First-principles data

GaB$_{4}$P$_{4}$As [R3m]
functional: GGA-PBEsol
volume: 13 Å³ per atom

palladium disulfide (PdS$_{2}$) [P$\bar{3}$m1], under 3 GPa
functional: PW91
volume: 17 Å³ per atom
observed: PdS2 (Pbca) at ambient pressure: volume 18.99 Å³/atom (diffraction)

CoNi$_{2}$SO$_{6}$ [R3]
functional: SevenNet-l3i5 (machine-learned potential)
volume: 10 Å³ per atom

antifluorite lithia, -1.6% isotropic strain within the (111) plane
functional: GGA-PBE
volume: 8 Å³ per atom
observed: unstrained Li2O (Fm-3m): volume 8.19 Å³/atom (diffraction)

InAlP2 [P-4m2], +2% uniaxial strain along [001]
functional: r²SCAN
volume: 23 Å³ per atom

VTiSi2 [Cmmm]
functional: PET-MAD-S 1.6 (machine-learned potential)
volume: 14 Å³ per atom

yttrium trifluoride (YF$_{3}$) [Pm$\bar{3}$m]
functional: r²SCAN
volume: 21 Å³ per atom
observed: YF3 (Pnma): volume 11.95 Å³/atom (diffraction)

Zn$_{3}$InAlO$_{6}$ [R3m], under 5 GPa
functional: GGA-PBEsol
volume: 12 Å³ per atom

RbLuAsI [R3m], under 1 GPa
functional: PBE+D3(BJ)
volume: 32 Å³ per atom

IrAl$_{4}$ [C2/m], under 10 GPa
functional: CHGNet 0.3.0 (machine-learned potential)
volume: 14 Å³ per atom

B1 magnesia, under 9 GPa
functional: PET-OMAD-S (machine-learned potential)
volume: 9 Å³ per atom
observed: MgO (Fm-3m) at ambient pressure: volume 9.34 Å³/atom (300 K, diffraction)

Ag5LiF6 [P-3m1]
functional: GGA-PBE
volume: 14 Å³ per atom